- Sc2In2AlN5 in C2/m, neutral In vacancy defect (Vac(In)), 30-atom cell: HSE06 (remark: doubtful: the moment doesn't fit the electron count, so bands are partly filled on this k-mesh) calculated largest gap near EF 2.220 eV, calculated energy gap between occupied and unoccupied states 0.000 eV, net spin magnetisation per cell 0.750 μ_B, largest local magnetic moment (spin contribution) 0.360 μ_B
- MgGaAlO4 in Imma: HSE06 calculated largest gap near EF 5.461 eV, calculated energy gap between occupied and unoccupied states 5.461 eV
- ZrSn2S6, neutral Sn vacancy defect (Vac(Sn)) in a sheet, 27-atom cell: PBEsol calculated largest gap near EF 0.840 eV, calculated energy gap between occupied and unoccupied states 0.840 eV
- rutile GeO2 in P42/mnm, neutral O interstitial, under -2% of biaxial strain in the (001) plane, 24-atom cell: HSE06 calculated largest gap near EF 3.369 eV, calculated energy gap between occupied and unoccupied states 3.369 eV [experiment: undoped GeO2 (rutile, P42/mnm): band gap = 4.68 eV (10 K, optical absorption)]
- Ga4TeSeS2 in P3m1: HSE06@PBE calculated largest gap near EF 1.089 eV, calculated energy gap between occupied and unoccupied states 1.089 eV
- β-NaS, under +1% of biaxial strain in the (0001) plane: HSE06@PBE calculated largest gap near EF 2.392 eV, calculated energy gap between occupied and unoccupied states 2.392 eV
- Mo2SSe3 in P3m1: SCAN calculated largest gap near EF 0.788 eV, calculated energy gap between occupied and unoccupied states 0.788 eV
- CdZn4Se5 in Cm, neutral antisite Cd on the Zn sublattice (Cd(Zn)) (site 2 of 4), 30-atom cell: PBEsol calculated largest gap near EF 0.812 eV, calculated energy gap between occupied and unoccupied states 0.812 eV [experiment: Cd0.2Zn0.8Se (alloy, zincblende, F-43m): band gap = 2.37 eV (film, 300 K, spectroscopic ellipsometry)]
- SiPCl in P1: HSE06 calculated largest gap near EF 1.170 eV, calculated energy gap between occupied and unoccupied states 1.170 eV
- vacancy-ordered double perovskite Rb2PtI6, Se on the I site (Se(I)), 1 in 24: HSE06 (remark: doubtful) calculated largest gap near EF 0.450 eV, calculated energy gap between occupied and unoccupied states 0.450 eV [experiment: undoped Rb2PtI6 (Fm-3m): optical gap = 1.33 eV (powder)]
- LiSr3SbO6 in R-3c: optB88-vdW calculated largest gap near EF 3.035 eV, calculated energy gap between occupied and unoccupied states 3.035 eV
- GeSi2N4 in Cc, Sb on the Ge site (Sb(Ge)), 1 in 4: HSEsol calculated largest gap near EF 1.856 eV, calculated energy gap between occupied and unoccupied states 0.832 eV, net spin magnetisation per cell 0.996 μ_B, largest local magnetic moment (spin contribution) 0.196 μ_B